Computed values

Crystal & Space group & System & expt. & Functional & Atomic volume [Å3/atom] \\
\hline
Be4SiN4 & Cmcm & - & - & DFT (PBE) & 7.5 \\
Zr5Ir6Ge6 & Im-3m & - & - & DFT (PBE) & 17.1 \\
hexagonal GdCd2 & P6/mmm, No. 191 & - & - & DFT (r2SCAN) & 24.6 \\
trigonal Sr2H3Cl & P-3m1, No. 164 & - & - & r2SCAN+rVV10 & 16.6 \\
orthorhombic Y5Pt2In4 & Pbam, No. 55 & - & - & DFT (r2SCAN) & 24.4 \\
monoclinic (C4H8O2)(Br2) & C2/m, No. 12 & - & - & r2SCAN+rVV10 & 10.6 \\
hexagonal MnWCl5 & P-6, No. 174 & - & - & r2SCAN+U & 31.0 \\
orthorhombic Ti3ZnGa4Al2 & Cmmm, No. 65 & - & - & DFT (r2SCAN) & 15.3 \\
orthorhombic Mg2MoO4Br2 & Amm2, No. 38 & - & - & DFT (PBE) & 33.0 \\
LaRhZn2 & Pnma & no spin & - & DFT (r2SCAN) & 19.6 \\
hexagonal Co3Sn2Ge & P6/mmm, No. 191 & - & - & DFT (r2SCAN) & 16.2 \\
EuSbO4 & P21/c & - & - & DFT (r2SCAN) & 12.7 \\
hexagonal ZrOsAs & P-62m, No. 189 & - & - & DFT (r2SCAN) & 16.5 \\
Ti2O3 & Fddd & - & Ti2O3 (R-3c): volume 10.53 Å³/atom (diffraction) & DFT (r2SCAN) & 10.6 \\
trigonal Hf2SiS6 & P-31m, No. 162 & - & - & r2SCAN+D4 & 21.8 \\
tetragonal Ba2Cu6S5 & P-4m2, No. 115 & - & - & DFT (r2SCAN) & 20.9 \\